Calculated properties

Nb3TaIn2Ge4Sb2 in I4mm / SevenNet-l3i5 (machine-learned potential) / Hill shear modulus 39.48 GPa / Hill Young's modulus E_H 107.1 GPa / elastic constant C11 250.7 GPa / elastic constant C12 82.58 GPa / elastic constant C13 85.14 GPa / elastic constant C33 148.9 GPa
SnAl2O5 in Pnma / rigid-ion Morse (force field) / Hill shear modulus 68.04 GPa / Hill Young's modulus E_H 176.2 GPa / Poisson's ratio ν_H in the Hill approximation 0.295 / longitudinal wave velocity of the polycrystalline aggregate 7.119 km/s / polycrystalline transverse sound velocity 3.838 km/s / Debye temperature from elastic constants 567.5 K
AlCuRu in F-43m / GGA-PBEsol / Hill shear modulus 15.92 GPa / Hill Young's modulus E_H 46.24 GPa / elastic constant C11 179.7 GPa / elastic constant C12 152.8 GPa / elastic constant C44 17.83 GPa / Poisson's ratio ν_H in the Hill approximation 0.452
wurtzite indium arsenide in P63mc / PBE+D3(BJ) (remark: doubtful) / Hill shear modulus 22.40 GPa / Hill Young's modulus E_H 58.99 GPa / elastic constant C11 84.70 GPa / elastic constant C12 45.06 GPa / elastic constant C13 29.25 GPa / elastic constant C33 106.5 GPa; vs measured: InAs (F-43m): shear modulus 28 GPa, Young's modulus 74 GPa
SnZn2GeO6 in R3 / MACE-MPA-0 (machine-learned potential) / Hill shear modulus 40.51 GPa / Hill Young's modulus E_H 111.4 GPa / elastic constant C11 282.5 GPa / elastic constant C12 135.5 GPa / elastic constant C13 78.38 GPa / elastic constant C33 214.8 GPa
YbMn2SbBi in P3m1 / MACE-MPA-0 (machine-learned potential) / Hill shear modulus 11.92 GPa / Hill Young's modulus E_H 32.23 GPa / elastic constant C11 56.26 GPa / elastic constant C12 24.47 GPa / elastic constant C13 26.72 GPa / elastic constant C33 57.25 GPa
PtAl in Pm-3m, on the lattice of NiAl / PET-OMat-S (machine-learned potential) / Hill shear modulus 56.97 GPa / Hill Young's modulus E_H 163.9 GPa / elastic constant C11 445.2 GPa / elastic constant C12 439.6 GPa / elastic constant C44 176.7 GPa / Poisson's ratio ν_H in the Hill approximation 0.438
GeSi4C5 in I-4m2 / PET-MAD-S 1.6 (machine-learned potential) / Hill shear modulus 171.1 GPa / Hill Young's modulus E_H 399.9 GPa / elastic constant C11 463.5 GPa / elastic constant C12 17.40 GPa / elastic constant C13 124.8 GPa / elastic constant C33 350.6 GPa
PbSi5 in P3m1 / MACE-MPA-0 (machine-learned potential) / Hill shear modulus 29.41 GPa / Hill Young's modulus E_H 77.32 GPa / elastic constant C11 109.5 GPa / elastic constant C12 44.24 GPa / elastic constant C13 48.19 GPa / elastic constant C33 127.9 GPa
Bi2TeSe in P3m1 / MACE-MPA-0+D3(BJ) (machine-learned potential) / Hill shear modulus 18.02 GPa / Hill Young's modulus E_H 47.43 GPa / elastic constant C11 72.05 GPa / elastic constant C12 28.31 GPa / elastic constant C13 33.73 GPa / elastic constant C33 53.25 GPa
TaScLi2Se4 in P2/m / PET-OMAD-S (machine-learned potential) / Hill shear modulus 34.94 GPa / Hill Young's modulus E_H 86.64 GPa
Ag3Mg in Pm-3m, on the lattice of MgPd3 / EAM (force field) / Hill shear modulus 52.63 GPa / Hill Young's modulus E_H 142.2 GPa / elastic constant C11 194.8 GPa / elastic constant C12 140.8 GPa / elastic constant C44 82.04 GPa / Poisson's ratio ν_H in the Hill approximation 0.351
copper gallium sulfide in P4/mmm / PET-OMat-S (machine-learned potential) / Hill shear modulus 40.91 GPa / Hill Young's modulus E_H 106.0 GPa / elastic constant C11 135.8 GPa / elastic constant C12 58.47 GPa / elastic constant C13 58.02 GPa / elastic constant C33 155.0 GPa
molybdenum trioxide-II / r²SCAN+rVV10 / Hill shear modulus 49.41 GPa / Hill Young's modulus E_H 116.9 GPa / ΔE relative to Pnma 0.03 meV per atom / Poisson's ratio ν_H in the Hill approximation 0.183
r-boron nitride / rVV10 / Hill shear modulus 94.13 GPa / Hill Young's modulus E_H 230.2 GPa / elastic constant C11 872.4 GPa / elastic constant C12 188.7 GPa / elastic constant C13 -0.94 GPa; vs measured: BN (phase not stated): Young's modulus 83 GPa (ceramic, hot pressed, about 5% porosity); BN (zincblende, F-43m): shear modulus 410 GPa (ceramic, resonance ultrasound spectroscopy with micromechanics correction)
ZnMnTe2 in R-3m / MACE-MPA-0 (machine-learned potential) / Hill shear modulus 23.81 GPa / Hill Young's modulus E_H 61.57 GPa / elastic constant C11 80.10 GPa / elastic constant C12 29.07 GPa / elastic constant C13 36.92 GPa / elastic constant C33 80.36 GPa
cubic perovskite lead titanate / GGA-PBE / Hill shear modulus 91.09 GPa / Hill Young's modulus E_H 232.7 GPa / elastic constant C11 283.6 GPa / elastic constant C12 119.0 GPa / elastic constant C44 97.48 GPa; vs measured: C11 234 GPa (cubic paraelectric, 783 K), C44 62 GPa (cubic paraelectric, 783 K); PbTiO3 (P4mm): Young's modulus 81 GPa (298 K)
CdPdMn2Sb2 in R3m / PET-OMat-S (machine-learned potential) (remark: not the ground state) / Hill shear modulus 7.67 GPa / Hill Young's modulus E_H 22.13 GPa / elastic constant C11 79.35 GPa / elastic constant C12 51.62 GPa / elastic constant C13 57.97 GPa / elastic constant C33 76.93 GPa
Al3As2Sb in Imm2 / PET-OMat-S (machine-learned potential) / Hill shear modulus 35.52 GPa / Hill Young's modulus E_H 89.07 GPa / Poisson's ratio ν_H in the Hill approximation 0.254 / Vickers hardness H_V from an empirical formula 5.364 GPa / longitudinal wave velocity of the polycrystalline aggregate 5.315 km/s / polycrystalline transverse sound velocity 3.054 km/s
B2 RhAl / MACE-MPA-0 (machine-learned potential) / Hill shear modulus 103.8 GPa / Hill Young's modulus E_H 266.2 GPa / elastic constant C11 318.8 GPa / elastic constant C12 146.2 GPa / elastic constant C44 117.4 GPa / Poisson's ratio ν_H in the Hill approximation 0.282
rock-salt SnTe in Fm-3m / GGA-PBEsol / Hill shear modulus 31.25 GPa / Hill Young's modulus E_H 76.99 GPa / elastic constant C11 139.0 GPa / elastic constant C12 2.30 GPa / elastic constant C44 17.36 GPa / Poisson's ratio ν_H in the Hill approximation 0.232; vs measured: shear modulus 19.7 GPa (ultrasonic pulse echo), Young's modulus 51.2 GPa (ultrasonic pulse echo), C11 112.5 GPa (298 K), C12 7.5 GPa (298 K), C44 11.72 GPa (298 K), Poisson's ratio 0.267 (isotropic average of measured elastic constants)
RuCuAl4 in P4/mmm / PET-OMAD-S (machine-learned potential) / Hill shear modulus 56.49 GPa / Hill Young's modulus E_H 144.7 GPa / elastic constant C11 201.6 GPa / elastic constant C12 39.22 GPa / elastic constant C13 66.34 GPa / elastic constant C33 253.8 GPa
GaBiO3 in R-3 / SevenNet-0+D3(BJ) (machine-learned potential) (remark: doubtful: it relaxed to a cell whose proportions differ from the given one's by over 8%) / Hill shear modulus 35.00 GPa / Hill Young's modulus E_H 93.46 GPa / elastic constant C11 206.0 GPa / elastic constant C12 111.3 GPa / elastic constant C13 85.35 GPa / elastic constant C33 74.24 GPa
MgZnIn4O8 in F-43m / MACE-MPA-0+D3(BJ) (machine-learned potential) / Hill shear modulus 54.91 GPa / Hill Young's modulus E_H 145.3 GPa / elastic constant C11 189.9 GPa / elastic constant C12 110.3 GPa / elastic constant C44 68.16 GPa / Poisson's ratio ν_H in the Hill approximation 0.323
Ge4SSe2Te in C2/m / PET-OMAD-S (machine-learned potential) / Hill shear modulus 33.12 GPa / Hill Young's modulus E_H 84.35 GPa / Poisson's ratio ν_H in the Hill approximation 0.274 / longitudinal wave velocity of the polycrystalline aggregate 4.294 km/s / polycrystalline transverse sound velocity 2.397 km/s / Debye temperature from elastic constants 284.0 K
Ga2InPAs2 in P3m1 / LDA / Hill shear modulus 39.07 GPa / Hill Young's modulus E_H 99.07 GPa / elastic constant C11 127.4 GPa / elastic constant C12 43.88 GPa / elastic constant C13 37.78 GPa / elastic constant C33 146.6 GPa
hexagonal-diamond germanium in P63/mmc / PW91 (remark: doubtful) / Hill shear modulus 38.20 GPa / Hill Young's modulus E_H 94.28 GPa / Poisson's ratio ν_H in the Hill approximation 0.234 / Vickers hardness H_V from an empirical formula 5.769 GPa / longitudinal wave velocity of the polycrystalline aggregate 4.690 km/s / polycrystalline transverse sound velocity 2.764 km/s; vs measured: Ge (Fd-3m): Young's modulus 133 GPa (polycrystal, 298 K), Knoop hardness 7.65 GPa, longitudinal speed of sound 5.41 km/s, transverse speed of sound 3.1 km/s (293 K); Ge (cubic, Fd-3m): shear modulus 53.82 GPa (298 K); Ge (diamond, Fd-3m): Poisson's ratio 0.27 (300 K)
In4PAs3 in Cmm2 / GGA-PBE (remark: doubtful) / Hill shear modulus 20.63 GPa / Hill Young's modulus E_H 54.54 GPa / Poisson's ratio ν_H in the Hill approximation 0.322 / Vickers hardness H_V from an empirical formula 3.115 GPa / longitudinal wave velocity of the polycrystalline aggregate 3.903 km/s / polycrystalline transverse sound velocity 2.001 km/s
BaTiO3 in Pm-3m, on the lattice of SrTiO3 / r²SCAN / Hill shear modulus 147.2 GPa / Hill Young's modulus E_H 367.8 GPa / elastic constant C11 428.4 GPa / elastic constant C12 152.9 GPa / elastic constant C44 153.8 GPa; vs measured: unstrained BaTiO3 (cubic, Pm-3m): Young's modulus 120 GPa (ceramic, above Tc), C11 214 GPa, C12 140 GPa, C44 119 GPa; unstrained BaTiO3 (tetragonal, P4mm): shear modulus 67 GPa (polycrystal, 293 K, isotropic average from single-crystal data)
bcc lanthanum / CHGNet 0.3.0 (machine-learned potential) (remark: doubtful: the cell is unstable against strain in DFT) / Hill shear modulus 6.85 GPa / Hill Young's modulus E_H 18.12 GPa / Poisson's ratio ν_H in the Hill approximation 0.323 / longitudinal wave velocity of the polycrystalline aggregate 2.063 km/s / polycrystalline transverse sound velocity 1.055 km/s / Debye temperature from elastic constants 105.2 K; vs measured: La (4-layer polytype, P63/mmc): Young's modulus 36.6 GPa (CRC handbook value); La (P63/mmc): longitudinal speed of sound 2.69 km/s, transverse speed of sound 1.51 km/s; La (dhcp, P63/mmc): shear modulus 14.9 GPa; La (α, P63/mmc): Debye temperature 149 K (from elastic constants, sound velocity); La (α, dhcp, P63/mmc): Poisson's ratio 0.28
CdHg4SSe4 in Imm2 / PET-MAD-S 1.6 (machine-learned potential) / Hill shear modulus 13.04 GPa / Hill Young's modulus E_H 35.88 GPa / Poisson's ratio ν_H in the Hill approximation 0.375 / longitudinal wave velocity of the polycrystalline aggregate 2.999 km/s / polycrystalline transverse sound velocity 1.340 km/s / Debye temperature from elastic constants 146.7 K
PbCaTi2O6 in P4/mmm / LDA / Hill shear modulus 109.8 GPa / Hill Young's modulus E_H 279.5 GPa / elastic constant C11 371.5 GPa / elastic constant C12 124.2 GPa / elastic constant C13 121.2 GPa